Ta₂Ru in C2/m, under uniaxial strain of -2.4% in the [100] direction
functional: r²SCAN
unit cell dimension a: 9.994 angstrom
lattice constant b: 3.211 angstrom
lattice constant c: 6.533 angstrom
mass density: 15.63 g/cm³
mean nearest-neighbour (NN) spacing: 2.691 angstrom
shortest center-to-vertex distance in the Ru coordination polyhedron: 2.691 angstrom

InB₂ in P6/mmm
functional: HSE
density of states within about 0.2 eV of the Fermi energy: 0.176 states/eV per atom
⟨vF⟩: 17.46 10⁵ m/s

Ba₂CuF₆ in I4/mmm
functional: GGA-PBEsol
remark: doubtful
average volume per atom: 14.7 A^3/atom
experimental value: Ba2CuF6 (Cmce): volume 15.09 Å³/atom (diffraction)

BaCdO₂ in P4/mmm
functional: r2SCAN+rVV10
average volume per atom: 17.2 A^3/atom
experimental value: BaCdO2 (Pnma): volume 16.86 Å³/atom (diffraction)